Computed values

Ti3WSi8 (space group C222), neutral Si vacancy (next to 5 Si, 4 Ti and 1 W), 24-atom cell by HSE06 → electronic DOS in a window of about ±0.4 eV centered on the Fermi energy 0.279 states/eV per atom
TaTi4C5 (space group I4/m), neutral C vacancy (next to 1 Ta and 5 Ti), 30-atom cell by PBEsol → electronic DOS in a window of about ±0.4 eV centered on the Fermi energy 0.222 states/eV per atom
HfMoS2TeSe (space group Imm2) by PBEsol → ΔE_f -0.88 eV atom⁻¹
L12 Ni3Ge (space group Pm-3m), Nb substituting for Ni, 1 in 24 by PET-OMat-S (machine-learned potential) → substitution energy E_sub 0.53 eV
Rb2ZrCl2I4 (space group C2/m), (001) facet, film thickness 19.2 Å by r2SCAN+rVV10 → computed min. direct gap 2.277 eV
K2NiF4-type strontium orthotitanate, (100) facet, film thickness 5.8 Å by HISS → valence band maximum below the vacuum level 5.14 eV
CrAlF6 (space group R-3), (11-20) facet, film thickness 9.9 Å by LDA → valence band maximum below the vacuum level 7.80 eV
rhombohedral lanthanum gallate, Eu-on-La substitution, 12.5% Eu doping by v2-sregTM → M_tot per cell 6 μB, maximum atom-resolved spin moment 5.986 μB
AgIn5S4Se4 (space group P-42m), neutral In vacancy (next to 4 S), 28-atom cell by HISS (remark: doubtful: the run may have ended in a false, metastable or unconverged electronic or spin state) → computed largest energy gap near the Fermi level 1.361 eV, M_tot per cell 1 μB, maximum atom-resolved spin moment 0.204 μB
Ti3WSi4 (space group Pmmm) by PBEsol → volume 14.2 Å³/atom
La4SbS3 (space group Pmmm) by r2SCAN → volume 28.0 Å³/atom
Y2RhPd (space group P4/mmm), Li-on-Pd substitution, 1 out of 8 by r2SCAN+rVV10 → substitution energy E_sub 1.82 eV
Co2Ni2GeSi3 (space group Fmm2) by HISS → electronic DOS in a window of about ±0.2 eV centered on the Fermi energy 0.132 states/eV per atom, spin polarization near E_F 49.63 %, maximum atom-resolved spin moment 1.220 μB
NbW3S3Se5 (space group Cm), neutral W vacancy (site 2 of 3), 24 atoms per supercell, pure elements as reference by r2SCAN+rVV10 (remark: doubtful: the cell, or its vacuum, may be too small for this result) → E_form 3.70 eV
TiPdGe (space group P-6m2), (11-20) facet, film thickness 8.5 Å by r2SCAN+rVV10 → computed band gap E_g 0.00 eV
Mg2HfPd9 (space group P4/mmm), Zn-on-Mg substitution, 1 out of 4 by r2SCAN → electronic DOS in a window of about ±0.4 eV centered on the Fermi energy 0.738 states/eV per atom
NbPtGe (space group Pnma), (001) facet, film thickness 11.2 Å by HSE06 → computed band gap E_g 0.00 eV; vs experiment: bulk NbPtGe (Pnma): band gap 0 eV (metallic, no gap)
Ge2Si (space group P2_1), (100) facet, 11.7 Å thick hydrogen-passivated film by HSE06 → conduction band minimum below the vacuum level 3.47 eV
IrRh4 (space group I4/m), (110) facet, film thickness 12.7 Å by HSE06 → computed band gap E_g 0.00 eV
ScAgSe2 (space group P-3m1), (10-10) facet, film thickness 16.7 Å by LAK (remark: doubtful: it includes the strain energy of another functional's geometry) → E_surf 0.54 J/m²
LuAg2O4 (space group I4_1/a) by r2SCAN → D_calc 8.816 g/cm³, mean nearest-neighbour distance 2.103 Å, lattice constant a 5.859 Å, unit-cell parameter c 9.980 Å, Lu–neighbour distance averaged over the 8 closest atoms 2.356 Å
WCoPt (space group Imm2) by HSE06 → computed band gap E_g 0.00 eV
Mg3Au2In (space group Pmc2_1), Zn-on-In substitution, 1 out of 4 by HISS → electronic DOS in a window of about ±0.4 eV centered on the Fermi energy 0.234 states/eV per atom
ZrNiSi (space group P4/nmm), Cu-on-Ni substitution, 1 out of 8 by HSE06 → electronic DOS in a window of about ±0.4 eV centered on the Fermi energy 0.370 states/eV per atom
Zr4C2SO (space group C2/m) by r2SCAN → electronic DOS in a window of about ±0.4 eV centered on the Fermi energy 0.284 states/eV per atom
vanadium dioxide (VO2) (space group Cmcm), (110) facet, film thickness 4.7 Å by PBEsol → magnetic moment 0.33 Bohr magnetons per atom
Ta3MoSi2 (space group Fmm2), (110) facet, film thickness 8.7 Å by r2SCAN+SOC → electronic DOS in a window of about ±0.2 eV centered on the Fermi energy 0.567 states/eV per atom
YRh2PtB (space group P2/m) by r2SCAN → lattice constant a 4.192 Å, lattice parameter b 4.217 Å, unit-cell parameter c 4.217 Å
indium disilicate (In2Si2O7) (space group C2/m), Ge-on-In substitution, 1 out of 6 by r2SCAN → lattice constant a 6.636 Å, lattice parameter b 8.603 Å, unit-cell parameter c 4.684 Å, mean dopant–neighbour distance over the 6 closest atoms 2.115 Å, ΔV_atom/V_atom -1.027 %
BaMg2Si2 (space group I4/mmm) by r2SCAN → electronic DOS in a window of about ±0.4 eV centered on the Fermi energy 0.235 states/eV per atom
Ti4RuPd (space group P4/mmm) by MACE-MPA-0 (machine-learned potential) → bulk modulus 168 GPa
Fe3Co2Ga (space group C2/m) by PBEsol+DMFT → long-time d-shell moment in the paramagnet (maximum over sites) 2.163 μB, maximum instantaneous local moment of a d shell 2.528 μB